Benchmark for C5H6AgClN2O4 (P-1)

Volume
- calculated, r2SCAN+rVV10: 10.68 Å³/atom
- measured: 11.17 Å³/atom (113 K, diffraction)